We ran GGA-PBEsol on tetragonal MoNiCuAl (#99) and found that its lattice constant a is 2.708 Å, its lattice constant c is 6.878 Å, its density is 8.072 g/cm³, its mean distance to the nearest neighbour is 2.514 Å, its shortest distance from Al to its first shell of neighbours is 2.447 Å and its longest distance from Al to its first shell of neighbours is 2.708 Å.
When tetragonal Fe4CoSb4 (#87) is calculated with r²SCAN, the lattice constant a is 9.294 Å, the lattice constant c is 3.919 Å, the density is 7.548 g/cm³ and the mean distance to the nearest neighbour is 2.549 Å.
When tetragonal Sr2Ca2AsBiO (#107) (+3% biaxial strain parallel to (110)) is calculated with r²SCAN, the lattice constant a is 4.773 Å, the lattice constant c is 17.36 Å, the density is 4.668 g/cm³, the mean distance to the nearest neighbour is 2.803 Å, the shortest distance from Sr to its first shell of neighbours is 2.533 Å and the longest distance from Sr to its first shell of neighbours is 3.536 Å.
When monoclinic Y4SnPTe2 (#10) (P2/m ordering, 46% unlike pairs) is calculated with r²SCAN, the lattice constant a is 7.415 Å, the lattice constant b is 4.267 Å, the lattice constant c is 7.521 Å, the density is 5.617 g/cm³ and the mean distance to the nearest neighbour is 2.964 Å.
When monoclinic InAl7As7P (#8) (under 4 GPa) is calculated with r²SCAN, the lattice constant a is 13.17 Å, the lattice constant b is 3.965 Å, the lattice constant c is 13.74 Å, the density is 4.037 g/cm³, the mean distance to the nearest neighbour is 2.407 Å and the shortest distance from Al to its first shell of neighbours is 2.348 Å.
When hexagonal ZnTiO3 is calculated with HSE06, the lattice constant a is 5.073 Å, the lattice constant c is 13.93 Å, the density is 5.174 g/cm³, the mean distance to the nearest neighbour is 1.900 Å, the shortest distance from O to its first shell of neighbours is 1.867 Å and the longest distance from O to its first shell of neighbours is 2.245 Å. When ZnTiO3 (R-3) is measured, a = 5.077, c = 13.92 Å (ecandrewsite (ilmenite type), powder) and the density is 5.12 g/cm³ (298 K).
When rhombohedral Ti7Cr6 (#166) is calculated with r²SCAN, the lattice constant a is 4.794 Å, the lattice constant c is 27.79 Å, the density is 5.826 g/cm³ and the mean distance to the nearest neighbour is 2.518 Å.
When rhombohedral In2Ga2P3As (#160) is calculated with r²SCAN, the lattice constant a is 4.054 Å, the lattice constant c is 39.82 Å, the density is 4.720 g/cm³ and the mean distance to the nearest neighbour is 2.422 Å.
We ran GGA-PBEsol on rhombohedral NiGaF6 (#148) (ferromagnetic) and found that its lattice constant a is 4.863 Å, its lattice constant c is 13.09 Å, its density is 4.505 g/cm³ and its mean distance to the nearest neighbour is 1.877 Å.
When monoclinic Sc2Pb3Ge (#6) is calculated with r²SCAN, the lattice constant a is 4.185 Å, the lattice constant b is 4.284 Å, the lattice constant c is 8.329 Å, the density is 9.007 g/cm³, the mean distance to the nearest neighbour is 3.032 Å and the β of the conventional cell is 104.5 °.
We ran GGA-PBEsol on monoclinic MnFeCo3PtNi2 (#10) and found that its lattice constant a is 5.065 Å, its lattice constant b is 3.528 Å, its lattice constant c is 5.085 Å, its density is 10.97 g/cm³, its mean distance to the nearest neighbour is 2.469 Å and its β of the conventional cell is 90.19 °.
When tetragonal Ti4VN4 (#87) is calculated with r²SCAN, the lattice constant a is 6.564 Å, the lattice constant c is 4.250 Å, the density is 5.413 g/cm³ and the mean distance to the nearest neighbour is 2.028 Å.
When tetragonal IrAl8 (#139) (-0.75% biaxial strain parallel to (110)) is calculated with r²SCAN, the lattice constant a is 8.353 Å, the lattice constant c is 3.890 Å, the density is 4.994 g/cm³, the mean distance to the nearest neighbour is 2.705 Å, the shortest distance from Al to its first shell of neighbours is 2.685 Å and the longest distance from Al to its first shell of neighbours is 2.902 Å.
We ran HSE06 on orthorhombic PbCd2STe2 (#44) and found that its lattice constant a is 4.489 Å, its lattice constant b is 4.764 Å, its lattice constant c is 19.83 Å, its density is 5.634 g/cm³, its mean distance to the nearest neighbour is 2.761 Å and its shortest distance from Te to its first shell of neighbours is 2.819 Å.
We ran r²SCAN+D3(BJ) on HfPtS4 (P1) (at 1.5 GPa) and found that its lattice constant a is 6.688 Å, its lattice constant b is 6.881 Å, its lattice constant c is 10.92 Å, its density is 6.990 g/cm³, its mean distance to the nearest neighbour is 2.419 Å and its shortest distance from Hf to its first shell of neighbours is 2.454 Å.
When monoclinic ordered Ba0.2Sr0.8O (#12) is calculated with r²SCAN, the lattice constant a is 12.31 Å, the lattice constant b is 3.703 Å, the lattice constant c is 9.106 Å, the density is 5.222 g/cm³, the mean distance to the nearest neighbour is 2.560 Å and the β of the conventional cell is 119.6 °.
When orthorhombic CH4N2O (#18) (under 1 GPa) is calculated with rVV10, the lattice constant a is 3.678 Å, the lattice constant b is 7.188 Å, the lattice constant c is 4.696 Å, the density is 1.607 g/cm³, the mean distance to the nearest neighbour is 1.084 Å and the shortest distance from O to its first shell of neighbours is 1.271 Å.
We ran r²SCAN on monoclinic W5Te8 (#12) (-0.75% [001] uniaxial strain) and found that its lattice constant a is 12.49 Å, its lattice constant b is 7.791 Å, its lattice constant c is 8.846 Å, its density is 10.32 g/cm³, its mean distance to the nearest neighbour is 2.679 Å and its shortest distance from W to its first shell of neighbours is 2.647 Å.
When Ba2AuO2I (R-3m) is calculated with r²SCAN, the lattice constant a is 4.379 Å, the lattice constant c is 31.24 Å, the density is 6.054 g/cm³ and the mean distance to the nearest neighbour is 2.475 Å.
We ran r²SCAN on tetragonal SrAu2Ga2 (#129) and found that its lattice constant a is 4.514 Å, its lattice constant c is 10.49 Å, its density is 9.650 g/cm³, its mean distance to the nearest neighbour is 2.766 Å, its shortest distance from Au to its first shell of neighbours is 2.575 Å and its longest distance from Au to its first shell of neighbours is 2.630 Å.
When orthorhombic FeS2 (+1.2% [010] uniaxial strain) is calculated with r²SCAN, the lattice constant a is 4.424 Å, the lattice constant b is 5.466 Å, the lattice constant c is 3.376 Å, the density is 4.880 g/cm³, the mean distance to the nearest neighbour is 2.223 Å and the shortest distance from Fe to its first shell of neighbours is 2.249 Å. In experiments on FeS2 (Pnnm), a = 4.445, b = 5.425, c = 3.386 Å (diffraction, on the paper's own axes). In experiments on unstrained FeS2 (marcasite, Pnnm), the density is 4.9 g/cm³ (specific gravity).
When orthorhombic PdGe (under 7.5 GPa) is calculated with r²SCAN, the lattice constant a is 5.662 Å, the lattice constant b is 3.520 Å, the lattice constant c is 6.177 Å, the density is 9.661 g/cm³, the mean distance to the nearest neighbour is 2.469 Å and the shortest distance from Pd to its first shell of neighbours is 2.469 Å. Experiment gives PdGe (Pnma) a = 5.8, b = 3.5 Å (powder, X-ray diffraction, on the paper's own axes).
We ran r²SCAN+D3(BJ) on SnTiPtSe6 (P312) and found that its lattice constant a is 6.394 Å, its lattice constant c is 6.111 Å, its density is 6.412 g/cm³ and its mean distance to the nearest neighbour is 2.550 Å.
When GaAlN2 (C2/m) is calculated with GGA-PBEsol, the lattice constant a is 9.703 Å, the lattice constant b is 2.925 Å, the lattice constant c is 5.071 Å, the density is 5.845 g/cm³, the mean distance to the nearest neighbour is 2.054 Å and the β of the conventional cell is 99.99 °.